tetragonal Co5Fe4(110) surface in I4/mmm, no. 139, 11.9-Å-thick slab / LDA / density of states within about 0.2 eV of the Fermi level: 1.008 states/eV per atom / spin polarisation near the Fermi level: -68.18 % / largest spin moment on one atom: 2.890 μB
monoclinic ordered Cd0.4Hg0.6Se0.4Te0.1S0.5 in Pm, no. 6 / PET-OMat-S (machine-learned potential) / energy of formation: -0.3 eV per atom
scheelite-type MoCaO4 / PBEsol / volume: 13 Å³ per atom [measured: volume 12.99 Å³/atom (298 K, diffraction)]
tetragonal Sn4MnSe5 in I4, no. 79 / r2SCAN / net moment: 0.5 μB per atom
rhombohedral IrSF in R3m, no. 160, Sb atom occupying a S lattice site (Sb_{S}), 1/16 substitution / TASK / theoretical widest gap near the Fermi level: 1.506 eV / theoretical gap between filled and empty levels: 0.000 eV
Rb2MoWCl12 in R-3m / r2SCAN (remark: doubtful: the smearing may have much effect on the result) / largest spin moment on one atom: 1.126 μB
monoclinic Ga2Sr3P4 in C2/c, no. 15, Hg atom occupying a Ga lattice site (Hg_{Ga}), 1/8 substitution / PET-OMat-S (machine-learned potential) / substitution energy: 1.4 eV
tetragonal Li2O(001) surface in P42/mnm, no. 136, 4.6-Å-thick slab / GW (G0W0@PBEsol) / theoretical band gap: 5.1 eV [measured: bulk Li2O (Fm-3m): band gap 8.0 eV]